We ran BLYP on Zn2PCl in P-4m2 and found that its atomic volume is 27 Å³/atom.
When GaSi11 in Cm is calculated with GGA-PBEsol, the atomic volume is 15 Å³/atom.
We ran rigid-ion Morse (force field) on strontium titanate in P6_3/mmc (+3.6% (0001) biaxial strain) and found that its atomic volume is 13 Å³/atom. In experiments on unstrained SrTiO3 (Pm-3m), the volume is 11.91 Å³/atom (diffraction).
When β-molybdenum digermanide in I4/mmm (+1% (001) biaxial strain) is calculated with PET-MAD-S 1.6 (machine-learned potential), the atomic volume is 15 Å³/atom. In the lab, unstrained MoGe2 (Pnma) shows a volume of 15.65 Å³/atom (diffraction).
We ran PET-OMat-S (machine-learned potential) on MoIrO5 in Amm2 (-2.4% (001) biaxial strain) and found that its atomic volume is 13 Å³/atom.
When ordered Ga0.5Al0.5As in P3m1 (+1.2% (0001) biaxial strain) is calculated with LAK, the atomic volume is 24 Å³/atom.
We ran GGA-PBEsol on ScPb2TaO6 in Pmm2 (+2% biaxial strain in the (001) plane) and found that its atomic volume is 14 Å³/atom.
When InAgPdRe in F-43m is calculated with revPBE, the atomic volume is 18 Å³/atom.
When PdC6 in P6/mmm is calculated with r²SCAN+rVV10, the atomic volume is 10 Å³/atom.
When Ga8N5P3 in P3m1 is calculated with PET-OMAD-S+D3(BJ) (machine-learned potential), the atomic volume is 14 Å³/atom.
When BiZnF6 in R-3 (+1.2% [0001] uniaxial strain) is calculated with GGA-PBE, the atomic volume is 17 Å³/atom.
We ran PET-OMat-S (machine-learned potential) on SnHfSrBaO6 in F-43m (-0.75% [110] uniaxial strain) and found that its atomic volume is 14 Å³/atom.
We ran GGA-PBEsol on Sn2CuAg in P3m1 and found that its atomic volume is 20 Å³/atom.
When SnSi4C3Ge2 in R3m (at 3 GPa) is calculated with GGA-PBE, the atomic volume is 15 Å³/atom.
When In2NSb in P-4m2 is calculated with GGA-PBE, the atomic volume is 25 Å³/atom.
We ran MACE-MPA-0 (machine-learned potential) on MnFe5Sn2Ge2 in Cm and found that its atomic volume is 15 Å³/atom.
When CdGePSb in R3m is calculated with GGA-PBEsol, the atomic volume is 27 Å³/atom.
We ran PET-OMat-S (machine-learned potential) on ordered Mg0.5Zn0.5O in Cm (external pressure of 2 GPa) and found that its atomic volume is 12 Å³/atom.
When Cd2Mg2Se3Te in P3m1 is calculated with PET-MAD-S 1.6 (machine-learned potential), the atomic volume is 29 Å³/atom.
When ordered Hg0.5Zn0.5Se in P3m1 is calculated with MACE-MPA-0+D3(BJ) (machine-learned potential), the atomic volume is 26 Å³/atom.
When CuAl2 in P4/mmm is calculated with PET-MAD-S 1.6 (machine-learned potential), the atomic volume is 16 Å³/atom. Measurements on CuAl2 (I4/mcm) find a volume of 14.96 Å³/atom (diffraction).
We ran MACE-MPA-0 (machine-learned potential) on InV3O6 in R3 (remark: doubtful) and found that its atomic volume is 25 Å³/atom.
We ran GGA-PBEsol on CaSn2Sb2 in I4/mmm (at 4 GPa) and found that its atomic volume is 27 Å³/atom.
When TiCaSrO4 in I4mm is calculated with rigid-ion Morse (force field), the atomic volume is 13 Å³/atom.